Computed values

Formula & Space group & Case & Theory & Remark & Result & measured \\
\hline
EuCdGeS4 & Ama2 & - & PBE0 & - & calculated band gap 3.02 eV & band gap = 2.5 eV (orthorhombic) \\
δ′-LiAl3 & Pm-3m & - & BEEF-vdW & - & volume 16.1 Å³/atom & - \\
CeRhAs & Pnma & - & AM05, Reuss's bound, as under hydrostatic pressure & - & bulk modulus 78 GPa & bulk modulus = 70 GPa (250 K, synchrotron powder XRD in a diamond anvil cell to 2.5 GPa) \\
SrFe2As2 & I4/mmm & - & optB86b-vdW & - & calculated band gap 0.00 eV & - \\
defect chalcopyrite ZnIn2Te4 & - & - & rVV10 & - & lattice constant a 6.251 Å; lattice constant c 12.534 Å & a = 6.122, c = 12.24 Å (defect chalcopyrite, 298 K) \\
GaSb-I & - & - & optB86b-vdW & - & formation energy -0.13 eV/atom & formation enthalpy = -41.8 kJ/mol (298 K) \\
scheelite-type LiGdF4 & - & - & LDA & - & lattice constant a 5.108 Å; lattice constant c 10.753 Å & - \\
CsCl-type RhGa & - & - & LAK & - & volume 14.1 Å³/atom & volume = 13.55 Å³/atom (diffraction) \\
marcasite FeTe2 & - & - & HSE & - & calculated least direct gap 1.68 eV & - \\
Rb3Sb2Br9 & P-3m1 & - & LAK & - & calculated band gap 2.20 eV & optical gap = 2.48 eV \\
Mn3Ta2O8 & I41/a & at the r2SCAN+U geometry & r2SCANh & - & calculated least direct gap 3.46 eV & - \\
TlBiTe2 & R-3m & - & GGA-PBEsol & - & calculated band gap 0.18 eV & - \\
CuAl2-type Mn2B & - & - & LAK & - & formation energy -0.07 eV/atom & formation enthalpy = -91.6 kJ/mol (tetragonal, 298 K) \\
Ba2SmInTe5 & Cmc21 & - & HSE06+D3 & 4f levels left out & calculated band gap 1.34 eV & - \\
Eu2ZnGe2OS6 & P-421m & - & vdW-DF-cx & in its own antiferromagnetic order & magnetic moment 0.00 μB/atom & - \\
Ag8GeS6 & Pna21 & - & HSE & - & formation energy -0.24 eV/atom & formation enthalpy = -310 kJ/mol (298 K, EMF) \\
C15 GdFe2 & Fd-3m & - & GGA-PBE & - & magnetic moment 1.20 μB/atom & saturation moment per atom = 1.12 μB (C15) \\
delafossite LaCuO2 & R-3m & - & LDA & without LO-TO splitting & highest zone-center phonon 674 cm-1 & highest zone-centre phonon = 652 cm⁻¹ (3-layer polytype, powder, Raman) \\
marcasite-type RuP2 & Pnnm & - & PBE+D3 & - & calculated band gap 0.46 eV & optical gap = 0.8 eV (single crystal, 298 K, contains 0.85 wt% Sn from flux, optical absorption edge) \\
CrF3 & R-3c & - & r2SCAN-L & - & spin moment of Cr 2.34 μB & ordered moment = 3 μB (for Cr, 4.2 K) \\
K3Cr2P3S12 & P21/c & - & B3LYP & it relaxed far from the starting structure & calculated least direct gap 3.32 eV & - \\
clinopyroxene CaFeSi2O6 & - & - & GGA-PBE & - & elastic constant C33 226 GPa; elastic constant C44 48.8 GPa; elastic constant C66 54.5 GPa & - \\
cubic EuF2 & - & - & r²SCAN & - & spin moment of Eu 6.78 μB & - \\
Na3WO4Cl & P4/nmm & - & r2SCAN0 & - & lattice constant a 7.431 Å; lattice constant c 5.293 Å & a = 7.518, c = 5.36 Å (293 K, diffraction) \\
alpha-SnSe & Pnma & - & revPBE+D3 & - & static dielectric constant 65.0 & static permittivity = 45 (orthorhombic, distorted NaCl) \\
InTe & Fm-3m & - & LDA & - & formation energy -0.29 eV/atom & InTe (I4/mcm): formation enthalpy = -17.2 kcal/mol (298 K) \\
triclinic CuWO4 & P-1 & - & HSE & - & elastic constant C33 184 GPa; elastic constant C44 78.5 GPa; elastic constant C66 72.2 GPa & - \\
Ag2VI3O11 & Pbca & - & revPBE+D3 & - & formation energy -0.60 eV/atom & - \\
cubic CeO2 & - & - & PBE0 & - & calculated band gap 4.39 eV & band gap = 3.2 eV (fluorite, single crystal, UV-visible absorption) \\
1T-PtS2 & - & geometry: r2SCAN-rVV10 & GLLB-SC & - & calculated least direct gap 1.22 eV & - \\
alpha-Fe2O3 & R-3c & - & r2SCAN0 & - & formation energy -2.06 eV/atom & formation enthalpy = -824.2 kJ/mol (haematite, 298.15 K) \\
ZrSiO4 & I41/amd & - & B3LYP & - & calculated band gap 6.64 eV & band gap = 6.5 eV (body-centred tetragonal, approximate) \\